crystal, space group, case, theory, relative weight of the Wigner coherence term in κ_lat at room temperature (BTE with an ML interatomic potential) [%], 4ph share of the total scattering rate of heat-carrying phonons at room temperature (phonon BTE with an ML potential) [%], "phonon mean free path at which the normalized cumulative κL reaches 0.5 (BTE with an MLFF, T = 300 K) [nm]", "a-axis lattice thermal conductivity at room temperature (BTE, machine-learned potential) [W m⁻¹ K⁻¹]", "b-axis lattice thermal conductivity at room temperature (machine-learned interatomic potential, phonon BTE) [W m⁻¹ K⁻¹]", lattice thermal conductivity κL in the c direction at room temperature from the phonon BTE with a machine learning interatomic potential [W m⁻¹ K⁻¹], lab value
Cu3 O6 W1, Ia-3, temperature: 300, "Boltzmann equation in PET-MAD, on a structure that the potential relaxed and DFT didn't", 21.00, 7.0, 47.2, 3.44, 3.44, 3.44, -
Ca1 Ce1 N4 Y2, C2/m, temperature: 300, "Boltzmann equation in PET-OMat, on a structure that the potential relaxed and DFT didn't", 5.63, 5.1, 33.2, 6.40, 8.46, 5.90, -
Ga3 Mg1 N3 O1, P63mc, temperature: 300, "Boltzmann equation in PET-MAD, on a structure that the potential relaxed and DFT didn't", 0.62, 3.6, 204.4, 32.49, 32.49, 52.13, -
Al1 Ga2 N3, P3m1, temperature: 300, "Boltzmann equation in PET-MAD, on a structure that the potential relaxed and DFT didn't", 0.52, 2.9, 229.4, 156.48, 156.48, 108.74, -
O9 Rb2 Si4, P-1, temperature: 300, "Boltzmann equation in PET-MAD, on a structure that the potential relaxed and DFT didn't", 53.10, 19.4, 1.1, 0.95, 1.00, 0.46, -
chalcopyrite MgSiN2, -, temperature: 300, "Boltzmann equation in PET-MAD, on a structure that the potential relaxed and DFT didn't", 0.76, 2.1, 107.9, 56.56, 56.56, 51.85, "MgSiN2 (Pna21): thermal conductivity 23 W/(m K) (ceramic, 300 K), thermal conductivity 23 W/(m K) (polycrystal, 300 K)"
ordered Ga0.25Al0.75N, I-42m, temperature: 300, "Boltzmann equation in PET-MAD, on a structure that the potential relaxed and DFT didn't", 0.25, 1.5, 244.3, 103.26, 103.26, 94.04, -
beta-Y2Si2O7, C2/m, temperature: 300, "Boltzmann equation in PET-MAD, on a structure that the potential relaxed and DFT didn't", 3.23, 10.8, 36.5, 10.73, 6.56, 8.08, "thermal conductivity 5.4 W/(m K) (295 K), thermal conductivity 6.3 W/(m K) (polycrystal, 295 K, steady-state thermoreflectance)"
Zn3HfTaN5, P21, temperature: 300, "Boltzmann equation in PET-MAD, on a structure that the potential relaxed and DFT didn't", 1.09, 5.2, 129.1, 19.96, 18.90, 16.59, -
Ga1 N1 O1 Zn1, R3m, "temperature: 300, grain: 20", "Boltzmann equation in PET-MAD, on a structure that the potential relaxed and DFT didn't", 1.00, 6.0, 201.1, 65.25, 65.25, 59.97, -
As2 Ba1 Ga2, P63/mmc, temperature: 300, "Boltzmann equation in PET-MAD, on a structure that the potential relaxed and DFT didn't", 3.00, 6.0, 30.0, 5.21, 5.21, 4.10, -
Bi8 Ni8 O23, Pmn21, temperature: 300, "Boltzmann equation in PET-OMat, on a structure that the potential relaxed and DFT didn't", 15.31, 3.4, 53.6, 2.83, 2.43, 2.13, -